DFT results

Task: estimate the vdW-DF-cx result for LaPtSi [#109] (-1% (001) biaxial strain).
Answer: volume 21.7 Å³/atom

Task: estimate the TPSS result for Ga2Se2Te [#109] (-3% (110) biaxial strain).
Answer: volume 28.6 Å³/atom
In the lab, unstrained Ga2Se2Te (I41md) shows a volume of 28.26 Å³/atom (diffraction).

Task: estimate the PET-OMAD-S+D3(BJ) (machine-learned potential) result for tungstenite (WS2) [#194] (ε_[11-20] = +3%, uniaxial).
Answer: volume 16.8 Å³/atom
Experiment gives unstrained WS2 (P63/mmc) a volume of 17.68 Å³/atom (diffraction).

Task: estimate the SCAN+rVV10 result for MgMoSe4 [#15].
Answer: volume 24.6 Å³/atom

Q: What does r2SCAN meta-GGA give for Y2O2Te [#139]?
A: The volume is 19.2 Å³/atom.

Task: estimate the r2SCAN+rVV10 result for CaLuLiS3 [#12].
Answer: volume 20.2 Å³/atom

Task: estimate the DFT (PBEsol) result for ZnSiO3 [#72].
Answer: volume 14.0 Å³/atom
Measurements on ZnSiO3 (C2/c) find a volume of 11.05 Å³/atom (diffraction).

Task: estimate the PET-OMat-S (machine-learned potential) result for PdNiSn [#129].
Answer: volume 16.3 Å³/atom

Q: What does DFT-LDA give for Ni2Al [#36]?
A: The volume is 11.2 Å³/atom.

Task: estimate the r2SCAN meta-GGA result for wurtzite GaP [#186].
Answer: volume 20.3 Å³/atom
Experimentally, GaP (F-43m) has a volume of 20.24 Å³/atom (diffraction).

Task: estimate the DFT-LDA result for K3Ag3P2 [#166].
Answer: volume 24.3 Å³/atom

Task: estimate the r2SCAN meta-GGA result for Pt2Co3 [#166].
Answer: volume 12.9 Å³/atom

Task: estimate the DFT (PBEsol) result for Cd3HgS4 [#65].
Answer: volume 20.0 Å³/atom

Q: What does r2SCAN meta-GGA give for Ba2TaO4 [#139] (at 2 GPa)?
A: The volume is 15.8 Å³/atom.

Q: What does B3LYP give for defect chalcopyrite MnGa2Se4 (-3.6% (001) biaxial strain)?
A: The volume is 25.9 Å³/atom.
As measured, unstrained MnGa2Se4 (I-4) has a volume of 24.76 Å³/atom (diffraction).

Q: What does r2SCAN meta-GGA give for LaTe2 [Pmmn]?
A: The volume is 32.3 Å³/atom.
In the lab, LaTe2 (P4/nmm) shows a volume of 31.74 Å³/atom (diffraction).

Task: estimate the r2SCAN meta-GGA result for alpha-MoB.
Answer: volume 10.3 Å³/atom
Experiment gives MoB (I41/amd) a volume of 10.23 Å³/atom (diffraction).

Q: What does HSE06 hybrid DFT give for SnPb3C2Ge2 [#25] (-1.6% (001) biaxial strain)?
A: The volume is 23.5 Å³/atom.

Q: What does HSEsol give for Ti4Zn [#139] (-1.2% (100) biaxial strain)?
A: The volume is 15.9 Å³/atom.

Q: What does rVV10 give for HgF [#139]?
A: The volume is 18.9 Å³/atom.
In experiments on HgF (I4/mmm), the volume is 18.25 Å³/atom (diffraction).

Q: What does DFT (PBEsol) give for In4AlN5 [#160] (ε_[1-100] = -1.5%, uniaxial)?
A: The volume is 14.4 Å³/atom.

Task: estimate the DFT (PBEsol) result for BaSrB2S5 [#1].
Answer: volume 25.9 Å³/atom

Task: estimate the r2SCAN meta-GGA result for Cd2Hg2ZnSe5 [#8] (+1.5% (001) biaxial strain).
Answer: volume 28.1 Å³/atom

Q: What does DFT (PBEsol) give for rhombohedral LaGaO3 [R-3c] (-3% uniaxial strain along [0001])?
A: The volume is 11.5 Å³/atom.
As measured, unstrained LaGaO3 (R-3c) has a volume of 11.91 Å³/atom (diffraction).

Q: What does BEEF-vdW give for Ta2CSeTe [Cm]?
A: The volume is 19.1 Å³/atom.

Task: estimate the SevenNet-0 (machine-learned potential) result for MoGeO2 [#166] (ε_[11-20] = -3%, uniaxial).
Answer: volume 13.6 Å³/atom

Q: What does OFR2 give for Nb3W5 [#229]?
A: The volume is 16.4 Å³/atom.

Q: What does non-SCC DFTB (tight binding) give for coesite (SiO2) (+1.2% (100) biaxial strain)?
A: The volume is 11.2 Å³/atom.
Experimentally, unstrained SiO2 (C2/c) has a volume of 12.71 Å³/atom (diffraction).

Task: estimate the rev-vdW-DF2 result for MgNi2Zn3 [#191].
Answer: volume 14.4 Å³/atom

Task: estimate the r2SCAN meta-GGA result for cinnabar-type CdTe [#152] (ε_[1-100] = +1%, uniaxial).
Answer: volume 31.6 Å³/atom
Experiment gives unstrained CdTe (F-43m) a volume of 34.01 Å³/atom (diffraction).

Task: estimate the r2SCAN meta-GGA result for Be3MgSeTe3 [#160].
Answer: volume 23.7 Å³/atom

Task: estimate the DFT (PBEsol) result for NaGeP [P3m1].
Answer: volume 21.5 Å³/atom